Crystal & Space group & System & Functional & Mean atomic volume [Å3/atom] & experimental value \\
\hline
Gd24Ga7BO48 & Cm & - & r2SCAN meta-GGA & 13.7 & - \\
Ca$_{7}$Sn$_{3}$O$_{2}$ & Cmmm & - & r2SCAN meta-GGA & 23.5 & - \\
Li$_{3}$ScO$_{3}$ & R$\bar{3}$ & - & r2SCAN meta-GGA & 9.5 & - \\
Sr$_{16}$LuSc$_{15}$O$_{40}$ & Cm & - & r2SCAN meta-GGA & 14.5 & - \\
BaAg$_{2}$Al$_{3}$ & P6/mmm & - & r2SCAN meta-GGA & 21.5 & - \\
Hf$_{5}$Al$_{3}$C & P6$_{3}$/mcm & - & r2SCAN meta-GGA & 18.0 & - \\
Ag$_{2}$Zn$_{2}$Mo$_{3}$O$_{12}$ & P1 & - & r2SCAN+U & 14.3 & - \\
crednerite (CuMnO$_{2}$) & - & - & r2SCAN+rVV10 & 11.3 & volume 11.38 Å³/atom (diffraction) \\
MgTa$_{2}$O$_{6}$ & P4$_{2}$/mnm & - & PBE0 & 11.4 & volume 11.38 Å³/atom (diffraction) \\
Pr$_{24}$Mg$_{7}$Bi & P4/mmm & - & r2SCAN meta-GGA & 32.5 & - \\
ScAlO$_{3}$ & R$\bar{3}$ & - & r2SCAN meta-GGA & 10.0 & ScAlO3 (Pnma): volume 9.30 Å³/atom (283 K, diffraction) \\
1T-ZrS$_{2}$ & - & - & rev-vdW-DF2 & 22.5 & - \\
TiPt$_{2}$Cu & P4/mmm & - & r2SCAN+rVV10 & 14.2 & - \\
Ba7CaGa32O56 & C2 & - & r2SCAN meta-GGA & 14.8 & - \\
Y$_{16}$TaMo$_{15}$O$_{48}$ & P$\bar{1}$ & - & HSE06 hybrid DFT & 12.1 & - \\
CaTi$_{11}$B$_{24}$ & R$\bar{3}$m & - & r2SCAN meta-GGA & 8.8 & - \\
ZrIrSn & P$\bar{6}$2m & - & DFT (PBEsol) & 18.9 & volume 18.88 Å³/atom (diffraction) \\
ErBi & Fm-3m & - & r2SCAN+rVV10 & 30.1 & volume 29.59 Å³/atom (diffraction) \\
Y2Zr2N3 & Cm & - & r2SCAN meta-GGA & 15.3 & - \\
Sc$_{3}$Al$_{5}$O$_{12}$ & Ia$\bar{3}$d & - & r2SCAN meta-GGA & 9.9 & - \\
TlAg$_{16}$Ga$_{7}$B$_{8}$Se$_{32}$ & I$\bar{4}$ & - & HSE06 hybrid DFT & 22.3 & - \\
Hf$_{15}$Ti$_{16}$MnAl$_{16}$ & P$\bar{3}$m1 & spin polarization neglected & r2SCAN meta-GGA & 17.8 & - \\
Pt$_{5}$PbSi & P4/mmm & - & DFT (PBEsol) & 16.2 & - \\
HfZr$_{26}$P$_{27}$ & Fm$\bar{3}$m & - & r2SCAN meta-GGA & 18.5 & - \\
MnFe$_{4}$Si$_{3}$ & Amm2 & - & r2SCAN meta-GGA & 11.7 & - \\
Bi$_{7}$Ga$_{16}$PS$_{32}$ & I4 & - & r2SCANh & 24.4 & - \\
Ru$_{3}$Si & P4/mmm & - & r2SCAN meta-GGA & 13.0 & - \\
Pd$_{4}$PbSnBi$_{2}$ & Cm & - & r2SCAN+rVV10 & 20.4 & - \\
NiAs$_{2}$O$_{4}$ & P4$_{2}$/mbc & - & r2SCAN+U & 13.8 & - \\
K2AgTaS4 & Fddd & - & r2SCAN+rVV10 & 27.0 & volume 27.69 Å³/atom (diffraction) \\
ZrRu2 & P63/mmc & no spin & r2SCAN meta-GGA & 16.4 & ZrRu2 (P63/mmc): volume 16.23 Å³/atom (diffraction) \\
La$_{4}$Ir$_{2}$Cl & R$\bar{3}$m & - & r2SCAN+D4 & 31.0 & - \\